Computed values

With PBEsol, we obtain for tetragonal In$_3$CuP$_2$S$_2$ (P$\bar{4}$m2, tetragonal) (remark: without LO-TO splitting) an ω$_{max}$(Γ) of 336 cm-1.

With MACE-MPA-0 (machine-learned potential), we obtain for β-CuRbC$_2$ (remark: without LO-TO splitting) an ω$_{max}$(Γ) of 1870 cm-1. Experimentally, CuRbC2 (P42/mmc) has a highest zone-centre phonon of 1949 cm⁻¹ (powder, FT-Raman).

With r2SCAN, we obtain for orthorhombic Ag-Al compound Ag$_4$Al (Immm, orthorhombic) (pressurized to 5 GPa) (remark: without LO-TO splitting) an ω$_{max}$(Γ) of 234 cm-1.

Calculations on monoclinic ZnMg$_3$Si$_2$O$_8$ (Cm, monoclinic) ([001] axis strained uniaxially by +1%) with HSE06 (remark: without LO-TO splitting) yield an ω$_{max}$(Γ) of 878 cm-1.

Calculations on monoclinic SrGeAs$_2$O$_8$ (C2/m, monoclinic) with CAM-B3LYP (remark: without LO-TO splitting) yield an ω$_{max}$(Γ) of 978 cm-1.

Calculations on BiSbTe5 (Cm) with PET-MAD-S 1.6+D3(BJ) (machine-learned potential) (remark: without LO-TO splitting) yield an ω$_{max}$(Γ) of 179 cm-1.

With r2SCAN, we obtain for tetragonal calcium cobalt silicide CaCo$_2$Si$_2$ (I4/mmm, tetragonal) ([110] axis strained uniaxially by +1%) (remark: without LO-TO splitting) an ω$_{max}$(Γ) of 398 cm-1.

Calculations on monoclinic Ga$_4$Te$_3$Se (Pm, monoclinic) with HSE06+D3(BJ) (remark: without LO-TO splitting) yield an ω$_{max}$(Γ) of 301 cm-1.

With PBEsol, we obtain for rhombohedral rubidium scandium telluride RbScTe$_2$ (R$\bar{3}$m, rhombohedral) ([1$\bar{1}$00] axis strained uniaxially by +1%) (remark: without LO-TO splitting) an ω$_{max}$(Γ) of 232 cm-1.

Calculations on rhombohedral Ag-Sn compound Ag$_5$Sn (R32, rhombohedral) with HSE06 (remark: without LO-TO splitting) yield an ω$_{max}$(Γ) of 153 cm-1.

Calculations on monoclinic palladium arsenide PdAs$_2$ (C2/c, monoclinic) with PBEsol (remark: without LO-TO splitting) yield an ω$_{max}$(Γ) of 268 cm-1.

With rVV10, we obtain for AlSnTe3 (P-31m) (on the lattice of AlGeTe3) (remark: without LO-TO splitting) an ω$_{max}$(Γ) of 271 cm-1.

With SevenNet-l3i5 (machine-learned potential), we obtain for monoclinic lead tin mercury telluride Pb$_2$Sn$_3$HgTe$_6$ (Cm, monoclinic) (remark: without LO-TO splitting) an ω$_{max}$(Γ) of 112 cm-1.

Calculations on tetragonal Ti-Mo-Co compound Ti$_3$Mo$_2$Co (P4/mmm, tetragonal) with EAM (force field) (remark: without LO-TO splitting) yield an ω$_{max}$(Γ) of 260 cm-1.

Calculations on rhombohedral Ga$_3$InP$_2$Sb$_2$ (R3m, rhombohedral) (shear strain of +1.5% between the [11$\bar{2}$0] and [1$\bar{1}$00] directions) with PBEsol (remark: without LO-TO splitting) yield an ω$_{max}$(Γ) of 351 cm-1.

With HSE06, we obtain for LuSc2S3 (P-3m1) (remark: without LO-TO splitting) an ω$_{max}$(Γ) of 326 cm-1.

Calculations on ordered In0.25Ga0.25Al0.5Sb (I-4, #82) with PBEsol (remark: without LO-TO splitting) yield an ω$_{max}$(Γ) of 317 cm-1.

Calculations on orthorhombic strontium molybdenum oxide SrMoO$_4$ (Cmcm, orthorhombic) with PBEsol (remark: without LO-TO splitting) yield an ω$_{max}$(Γ) of 909 cm-1. Experimentally, SrMoO4 (I41/a) has a highest zone-centre phonon of 888 cm⁻¹ (spontaneous Raman).

Calculations on monoclinic Co-Pt-Al compound Co$_2$Pt$_2$Al (C2/m, monoclinic) with MACE-MPA-0 (machine-learned potential) (remark: without LO-TO splitting) yield an ω$_{max}$(Γ) of 303 cm-1.

With PBEsol, we obtain for trigonal PbGe$_8$Si$_3$ (P3m1, trigonal) (pressurized to 2 GPa) (remark: without LO-TO splitting) an ω$_{max}$(Γ) of 390 cm-1.

With PET-OMat-S (machine-learned potential), we obtain for SrMgAg2Zn2 (P-3m1) (remark: without LO-TO splitting) an ω$_{max}$(Γ) of 192 cm-1.

With r2SCAN, we obtain for rhombohedral calcium hafnium antimonide CaHfSb$_2$ (R3m, rhombohedral) (remark: without LO-TO splitting) an ω$_{max}$(Γ) of 190 cm-1.

With HSE06, we obtain for tetragonal niobium selenide NbSe$_2$ (P4$_2$/mnm, tetragonal) (pressurized to 2.5 GPa) (remark: without LO-TO splitting) an ω$_{max}$(Γ) of 302 cm-1.

With PET-MAD-S 1.6+D3(BJ) (machine-learned potential), we obtain for cubic barium zirconium tin oxide Ba$_2$ZrSnO$_6$ (Fm$\bar{3}$m, cubic) (remark: without LO-TO splitting) an ω$_{max}$(Γ) of 783 cm-1.